Simulation summary

Mn2Pt5Ge in No. 55 by r²SCAN, with independent particles => film extinction coefficient at 365 nm 2.73, n (film, λ = 365 nm) 2.54
BeB2C2 in Pmmn by DFT-r2SCAN => phononic thermal conductivity κ_ph parallel to the crystallographic a axis at 300 K from the BTE at the r2SCAN level 164.16 W/m-K, component of the lattice thermal conductivity tensor along b at 300 K (DFT-r2SCAN, BTE) 42.71 W/m-K, κ_L along c at 300 K (r2SCAN-BTE) 159.64 W/m-K, Λ_50 at 300 K (phonon BTE, r2SCAN) 175.3 nm, average lattice thermal conductivity κ_L at 300 K without isotope scattering (Boltzmann transport equation, r2SCAN) 130.45 W/m-K, r2SCAN BTE 4ph share of heat-carrying phonon scattering at T = 300 K 4.0 %
BaDyCuTe3 in No. 63 by r²SCAN+rVV10, quasi-harmonic to first order => average linear thermal expansion coefficient from 300 to 1000 K calculated with r2SCAN 15.2 ×10⁻⁶ K⁻¹, α_V B_T (300 K, r²SCAN) 1.87 MPa/K, r2SCAN Grüneisen parameter γ at 300 K 1.42, r2SCAN-calculated average linear thermal expansivity at T = 300 K 15.0 ×10⁻⁶ K⁻¹
antifluorite Mg2Si by a photodiode's simulation (drift-diffusion, with HSE06's gap and carriers and r²SCAN's spectrum) (remark: for evenly absorbed light, since the calculation absorbs none) => photodiode cut-off frequency 38.16 GHz, photocurrent density at saturation 14612.6 A/cm²
La5AgSe8 in No. 82 by DFT-HSE06 => calculated E_g 2.1 eV
NiZr2N2 in No. 139 by DFT-PBEsol => ΔH_f -1.6 eV per atom
HfTi2C3 in No. 71 by DFT-r2SCAN => theoretical density 7.83 g/cc, energy relative to competing phases 49 meV/atom, atomization energy per atom 7.40 eV per atom, DOS at the Fermi level 0.13 per eV per atom
hexagonal ZnTe in No. 186 by DD-RSH-CAM with spin-orbit coupling => calculated E_g 2.5 eV [observed: ZnTe (P63mc): band gap = 2.3 eV (nanostructure, micro-photoluminescence of single nanowires at room temperature)]
Ba4Bi2O in No. 107, temperature: 300 by DFT-HSE06 => κ_L along c at 300 K (HSE06, phonon BTE) 0.68 W/m-K
Ti5Nb3 in No. 25 by DFT-r2SCAN => net magnetization 0.0 μB/atom
ScRhTe in F-43m by DFT-r2SCAN => ΔH_f -1.2 eV per atom
Mn6Fe2Co in No. 38 by DFT-r2SCAN => shear modulus μ 63 GPa, elastic modulus (E) 154 GPa
kesterite Ag2ZnGeS4 in I-4, temperature: 900, bands: hse06, carriers: electrons, doping: 19 by perturbation theory (r²SCAN) => ion-clamped dielectric constant passed to AMSET 6.5
CsTl4Sb2 in No. 65 by r²SCAN+rVV10 => shear modulus μ 8 GPa, elastic modulus (E) 22 GPa
LaMn2Ge2 (112) surface in No. 139 by DFT-r2SCAN => γ_surf 1.2 J m⁻²
K3Cu3P2 in No. 166 by DFT-r2SCAN => theoretical density 3.32 g/cc, energy relative to competing phases -39 meV/atom, atomization energy per atom 3.04 eV per atom